formula & symmetry & case & method & remark & calculated energy gap [eV] & expt. \\
\hline
YAlF$_6$ (yttrium aluminum fluoride) & Fm$\bar{3}$m, cubic & - & BLYP & - & 7.30 & - \\
CsRbSrSe2O8 & R3m & - & HSE06 & - & 6.14 & - \\
LuSeH & P$\bar{6}$m2, hexagonal & - & HSE06 & - & 2.20 & - \\
zincblende SiGe & - & +2.25% uniaxial deformation along [110] & HSE06 & - & 0.91 & Si0.5Ge0.5 (alloy, amorphous): optical gap = 1.45 eV (film, hydrogenated a-Si,Ge:H, about 50 at.% Ge, glow discharge, Tauc plot) \\
Fe-Co-Ga compound FeCo$_2$Ga & Fm$\bar{3}$m, cubic & (001) biaxial strain, ε = +0.8% & r²SCAN & - & 0.00 & unstrained FeCo2Ga (Fm-3m): band gap = 0 eV (metallic, no gap) \\
MgB2GeN4 & I-42m & +2.4% uniaxial strain along [100], other dimensions held & PBEsol & - & 2.99 & - \\
Ga$_3$Al$_3$P$_2$Bi$_4$ & P3m1, trigonal & - & revM06 & doubtful & 0.16 & - \\
PtAg & Pm-3m & - & HSE06 & - & 0.00 & - \\